orthorhombic TiZrSr$_2$O$_6$ [Pmm2, no. 25]; SevenNet-l3i5+D3(BJ) (machine-learned potential); average volume per atom 13.5 Å³ per atom
tetragonal In$_4$P$_2$AsSb [P$\bar{4}$m2, no. 115], +1.5% (001) biaxial strain; r²SCAN; average volume per atom 29.0 Å³ per atom
monoclinic HfSnS$_2$Te$_2$ [Pm, no. 6]; PBE+D3(BJ); average volume per atom 27.0 Å³ per atom
beta-quartz silicon dioxide, ε_[1$\bar{1}$00] = +3%, uniaxial; Tersoff (force field); average volume per atom 14.4 Å³ per atom [experiment: unstrained SiO2 (P6222): volume 13.23 Å³/atom (diffraction)]
WMoS4 [P-6m2]; LDA; average volume per atom 16.9 Å³ per atom
TiGeSi2N4O2 [P1]; MACE-MPA-0 (machine-learned potential); average volume per atom 13.7 Å³ per atom
rhombohedral Cu$_3$Co$_2$ [R$\bar{3}$m, no. 166], +3% (0001) biaxial strain; MACE-MPA-0 (machine-learned potential); average volume per atom 12.0 Å³ per atom
monoclinic SnGe$_2$Si$_3$N$_8$ [C2, no. 5]; SevenNet-0 (machine-learned potential); average volume per atom 11.3 Å³ per atom
ScInN2 [Pm], -1.5% uniaxial strain along [100]; GGA-PBEsol; average volume per atom 11.8 Å³ per atom
orthorhombic zinc orthovanadate (Zn$_3$V$_2$O$_8$) [Cmce, no. 64], +0.8% (100) biaxial strain; SevenNet-0+D3(BJ) (machine-learned potential); average volume per atom 11.5 Å³ per atom
tetragonal In$_8$Pd$_2$AuAg [P422, no. 89]; GGA-PBEsol; average volume per atom 20.8 Å³ per atom
tetragonal TaZrC$_2$ [P4/mmm, no. 123]; GGA-PBE; average volume per atom 12.0 Å³ per atom
Mg3ScGaO6 [R3m]; GGA-PBEsol; average volume per atom 11.5 Å³ per atom
open-framework silicon (Si24), -1.5% (100) biaxial strain; r²SCAN+rVV10; average volume per atom 21.1 Å³ per atom [experiment: unstrained Si (Fd-3m): volume 20.02 Å³/atom (298 K, diffraction)]
WTaSe2Te2 [P3m1]; optB88-vdW; average volume per atom 25.0 Å³ per atom
AuGaSeTe [R3m]; r²SCAN+D3(BJ); average volume per atom 25.3 Å³ per atom
rhombohedral SnPbAs$_2$ [R3m, no. 160]; rev-vdW-DF2; average volume per atom 35.2 Å³ per atom
monoclinic InFe$_2$P [P2$_1$, no. 4], -1.6% (100) biaxial strain; GGA-PBEsol; average volume per atom 13.3 Å³ per atom
GaAl4P5 [Cm]; PET-OMAD-S+D3(BJ) (machine-learned potential); average volume per atom 19.9 Å³ per atom
MgTe [Fm-3m]; MACE-MPA-0 (machine-learned potential); average volume per atom 26.8 Å³ per atom [experiment: MgTe (P63mc): volume 33.00 Å³/atom (diffraction)]
A15 trichromium silicide; GGA-PBEsol; average volume per atom 11.1 Å³ per atom [experiment: volume 11.81 Å³/atom (diffraction)]
trigonal GeGa$_3$SbS$_7$ [P3m1, no. 156]; rVV10; average volume per atom 20.9 Å³ per atom
hexagonal TlMo$_3$Te$_3$ [P6$_3$/m, no. 176], ε_[11$\bar{2}$0] = +0.75%, uniaxial; PET-OMat-S (machine-learned potential); average volume per atom 27.1 Å³ per atom [experiment: unstrained TlMo3Te3 (P63/m): volume 25.20 Å³/atom (diffraction)]
LaTiO3 [P-3m1], at 10 GPa; SevenNet-0 (machine-learned potential); average volume per atom 12.3 Å³ per atom [experiment: LaTiO3 (Pm-3m) at ambient pressure: volume 12.05 Å³/atom (diffraction)]
orthorhombic MoNb$_5$N$_6$ [Amm2, no. 38], ε_[010] = +2%, uniaxial; PET-OMAD-S (machine-learned potential); average volume per atom 10.4 Å³ per atom
rhombohedral Hf$_2$WV$_2$C$_5$ [R$\bar{3}$m, no. 166]; GGA-PBEsol; average volume per atom 10.4 Å³ per atom
MgCr2O4 [Cmc21], -0.5% uniaxial strain along [001]; rigid-ion Morse (force field); average volume per atom 9.5 Å³ per atom [experiment: unstrained MgCr2O4 (Fd-3m): volume 10.33 Å³/atom (diffraction)]
cubic GaCuK$_2$Cl$_6$ [Fm$\bar{3}$m, no. 225], pressurized to 3 GPa; PBE+D3(BJ); average volume per atom 22.0 Å³ per atom
Pb3SnTi2O9 [Cmmm]; r²SCAN; average volume per atom 12.7 Å³ per atom
monoclinic ZrHfSe$_2$Te$_2$ [Pm, no. 6], ε_[010] = -2%, uniaxial; PBE+D3(BJ); average volume per atom 26.2 Å³ per atom
tetragonal GaScN$_2$ [P4/mmm, no. 123]; GGA-PBE; average volume per atom 10.8 Å³ per atom
trigonal InGaNBi [P3m1, no. 156]; rev-vdW-DF2; average volume per atom 23.2 Å³ per atom